With PBE0@PBE, we obtain for GaAlIn2O6 (space group Cm, monoclinic) (+1.5% biaxial strain in the (001) plane, other dimensions held) a calculated direct band gap of 4.347 eV. With LDA, we obtain for 4H-plumbous iodide a calculated direct band gap of 1.903 eV. In experiments on PbI2 (P63mc), the band gap is 2.54 eV (nanostructure, 6 nm, 4 K, band-edge exciton photoluminescence peak wavelength). With HSE06@PBE, we obtain for SnGe3Se4 (space group Pm) a calculated direct band gap of 1.325 eV. With HSE06@PBE, we obtain for SnPt2S6 (space group P-31m) (-2% biaxial strain in the (0001) plane) a calculated direct band gap of 1.915 eV.